Calculated properties

BeZnSe2 (P3m1), -4.5% uniaxial strain along [0001] by GGA-PBEsol → volume 19 Å^3/atom
orthorhombic W3Ta2C5 (Amm2) by GGA-PBEsol → volume 11 Å^3/atom
tetragonal PbTiO3 (P4mm), +2% biaxial strain in the (100) plane by PET-OMAD-S+D3(BJ) (machine-learned potential) → volume 12 Å^3/atom [observed: unstrained PbTiO3 (P4mm): volume = 12.67 Å³/atom (158 K, diffraction)]
trigonal zinc monoselenide (P3m1), +1% equibiaxial strain in (0001) by vdW-DF-cx → volume 24 Å^3/atom [observed: unstrained ZnSe (F-43m): volume = 22.76 Å³/atom (diffraction)]